Compound, Space group, System, Theory, Remark, Result, experimental value
CuSeO3, P-1, P = 6 GPa, r2SCAN+D4, not the ground state, highest spin magnetic moment among all atomic sites 0.674 μB, "CuSeO3 (monoclinic, P21/c) at ambient pressure: ordered moment 0.46 μB (for Cu, 1.5 K, neutron diffraction)"
MnNa3H6, R-3, -, LDA, -, highest spin magnetic moment among all atomic sites 2.349 μB, -
VSc3O6, R3, -, r²SCAN, -, highest spin magnetic moment among all atomic sites 1.609 μB; mixing energy relative to V2O3 and Sc2O3 in the R-3c structure 44.30 meV per atom, -
Ce3NaRb2S6, C2/m, -, HSE06, -, highest spin magnetic moment among all atomic sites 0.982 μB, -
Cr2MnS4, P-1, -, OFR2, -, highest spin magnetic moment among all atomic sites 3.958 μB, "Cr2MnS4 (Fd-3m): ordered moment 4.7 μB (for Mn, at 4.2 K, by neutron diffraction)"
MnCa2N2, C2/m, -, r2SCAN+rVV10, -, highest spin magnetic moment among all atomic sites 2.186 μB, -
MnCaS2O8, C2/m, -, LAK, -, highest spin magnetic moment among all atomic sites 4.600 μB, -
FeLiO2, C2/m, -, r²SCAN, -, highest spin magnetic moment among all atomic sites 4.056 μB, "FeLiO2 (tetragonal, I41/amd): ordered moment 4.5 μB (for Fe, 77 K)"
BaIrSiO6, P312, +2% uniaxial strain along [11-20], HSE06, -, "highest spin magnetic moment among all atomic sites 1.354 μB; strain energy 2.947 meV per atom; σ (uniaxial, tension positive) 3.492 GPa", -
NaLa2RuO6, C2/m, -, BLYP, not the ground state, highest spin magnetic moment among all atomic sites 1.839 μB, "NaLa2RuO6 (monoclinic double perovskite, P21/c): ordered moment 1.87 μB (for Ru, 4 K, neutron powder diffraction)"
Ni2Ge3O8, C2/m, -, r²SCAN, -, highest spin magnetic moment among all atomic sites 1.676 μB, -
MnFr2I2Cl4, I4/mmm, under biaxial strain of -1% in the (001) plane, HSEsol, -, highest spin magnetic moment among all atomic sites 3.388 μB; strain energy 0.280 meV per atom; mean in-plane normal stress in the tension-positive convention 0.170 GPa, -